DFT results

We ran SevenNet-l3i5 (machine-learned potential) on Pt3PdSi4 [Pmc21] (-0.5% axial strain in the [100] direction) and found that its V/N is 15 Å³/atom.

We ran PBEsol on Bi2FeAlO6 [P4/mmm] and found that its V/N is 11 Å³/atom.

We ran PBEsol on TiNbRu4RhAl3 [Amm2] and found that its V/N is 14 Å³/atom.

We ran PET-OMAD-S (machine-learned potential) on TiHfCN [P4/mmm] (-1.6% axial strain in the [001] direction) and found that its V/N is 11 Å³/atom.

We ran LDA on Re4S3Se3Te2 [Pm] and found that its V/N is 19 Å³/atom.

We ran vdW-DF-cx on Pd2AuHg [Fm-3m] and found that its V/N is 17 Å³/atom.

When Sn2MgO3 [P4/nmm] is calculated with LDA, the V/N is 17 Å³/atom.

When titanium monosilicide [Cmmm] ((100) in-plane biaxial strain of +3%) is calculated with r²SCAN, the V/N is 15 Å³/atom.

When MgCd5Se3Te3 [P3m1] is calculated with PBEsol, the V/N is 31 Å³/atom.

When SnSi3O8 [Immm] ((010) in-plane biaxial strain of +1.5%) is calculated with MACE-MPA-0 (machine-learned potential), the V/N is 9 Å³/atom.

We ran r²SCAN+rVV10 on titanium nitride ((001) in-plane biaxial strain of +1.5%) and found that its V/N is 10 Å³/atom. In experiments on unstrained TiN (Fm-3m), the volume is 9.51 Å³/atom (diffraction).

When W2S3Te [Imm2] is calculated with PBE+D3(BJ), the V/N is 19 Å³/atom.

When Sc2InN3 [C2/m] is calculated with PBE, the V/N is 12 Å³/atom.

When ZnSiO3 [Ibam] (-1% biaxial strain in the (100) plane) is calculated with MACE-MPA-0 (machine-learned potential), the V/N is 14 Å³/atom. In the lab, unstrained ZnSiO3 (C2/c) shows a volume of 11.05 Å³/atom (diffraction).

We ran PBEsol on Fe2OSe [Cmmm] ((001) in-plane biaxial strain of -1%) and found that its V/N is 13 Å³/atom.

When Zr3Co3Ge2Si [P-6] is calculated with PBEsol, the V/N is 15 Å³/atom.